PET-OMat-S+D3(BJ) (machine-learned potential) predicts that In₄Ga₂P₃As₃ (Cm, no. 8) has a formation energy of -0.21 eV per atom. DFT (LDA) gives Ni₂PdIn₃ (Cmmm, no. 65) a formation energy of -0.32 eV per atom. PBEsol+D3 gives Ga5AsSb4 (Imm2) a formation energy of -0.16 eV per atom. PBE+D3(BJ) gives 1T-HfSe2 (P-3m1) a formation energy of -1.34 eV per atom. DFT-PBE predicts that V₆PN₂ (P3̄1m, no. 162) (remark: doubtful: it includes the strain energy of another functional's geometry) has a formation energy of -0.70 eV per atom. DFT (r2SCAN) gives AuInSn3 (Cc) a formation energy of -0.03 eV per atom. DFT-PBE predicts that HfZr7N8 (C2/m) (remark: doubtful: it includes the strain energy of another functional's geometry) has a formation energy of -1.81 eV per atom. DFT-PBEsol gives SrNi₂As₂ (P4/nmm, no. 129) a formation energy of -0.70 eV per atom. DFT-PBEsol gives Ni5Ge3 (Cmmm) a formation energy of -0.30 eV per atom. revPBE predicts that Cs₂Pb₂F₃Br₃ (Pmm2, no. 25) (remark: doubtful: it includes the strain energy of another functional's geometry) has a formation energy of -2.02 eV per atom. DFT (LDA) predicts that cubic CsPbF3 (Pm-3m) (remark: doubtful: it includes the strain energy of another functional's geometry) has a formation energy of -2.66 eV per atom. DFT-PBEsol predicts that In₃PAs₂ (P3m1, no. 156) has a formation energy of -0.19 eV per atom. DFT-PBE gives L12 TiRh₃ (remark: doubtful: it includes the strain energy of another functional's geometry) a formation energy of -0.61 eV per atom. PBE+D3(BJ) predicts that Sn₂S₂SeTe (P3m1, no. 156) has a formation energy of -0.34 eV per atom. DFT (r2SCAN) gives In₂Sb₂SeTe₅ (Cm, no. 8) (remark: doubtful: it includes the strain energy of another functional's geometry) a formation energy of -0.20 eV per atom. In the lab, LaZn5 (P6/mmm) shows a formation enthalpy of -188 kJ/mol (give or take 0.039, at 298 K, by solution calorimetry in tin). DFT-PBE predicts that LaZn₅ (P6/mmm, no. 191) has a formation energy of -0.30 eV per atom. SCAN gives NbVP₂ (Imm2, no. 44) (remark: doubtful: it includes the strain energy of another functional's geometry) a formation energy of -0.93 eV per atom. DFT-PBE predicts that YSc₂N₃ (P2/m, no. 10) has a formation energy of -1.79 eV per atom. DFT-PBE gives Ta3FeB8 (P6/mmm) a formation energy of -0.53 eV per atom. PBE+D3(BJ) gives PbSnPAs (R3m, no. 160) a formation energy of 0.09 eV per atom. MACE-MPA-0 (machine-learned potential) predicts that BaSrHf₂O₆ (P4₂/mcm, no. 132) has a formation energy of -3.53 eV per atom. DFT (LDA) predicts that CaPt₅ (P6/mmm, no. 191) has a formation energy of -0.48 eV per atom. DFT (r2SCAN) predicts that CaTi₄O₈ (R3̄m, no. 166) (remark: doubtful: it includes the strain energy of another functional's geometry) has a formation energy of -3.26 eV per atom. DFT-PBEsol gives Mo₂MnB₂ (P4/mbm, no. 127) (remark: not the ground state) a formation energy of -0.51 eV per atom. PBE+D3 predicts that InAlAsSb (P3m1) has a formation energy of -0.17 eV per atom. r²SCAN+D4 gives BaCu (P63/mmc) (remark: doubtful: it includes the strain energy of another functional's geometry) a formation energy of 0.03 eV per atom. MACE-MPA-0 (machine-learned potential) predicts that TiNbRu2 (P4/mmm) has a formation energy of -0.49 eV per atom. SevenNet-l3i5 (machine-learned potential) gives TiGe₃O₈ (Immm, no. 71) a formation energy of -1.94 eV per atom. MS2 predicts that Ge2Si3C3Sn2 (P3m1) (remark: doubtful: it includes the strain energy of another functional's geometry) has a formation energy of 0.50 eV per atom. DFT-PBEsol gives RuPd (P4/mmm, no. 123) (remark: doubtful: it includes the strain energy of another functional's geometry) a formation energy of 0.27 eV per atom. DFT (r2SCAN) gives Mo₂SSeTe₂ (P6̄m2, no. 187) (P6̄m2 ordering, 14% unlike pairs) (remark: doubtful: it includes the strain energy of another functional's geometry) a formation energy of -0.54 eV per atom. DFT-PBE predicts that InVO3 (R32) has a formation energy of -1.81 eV per atom.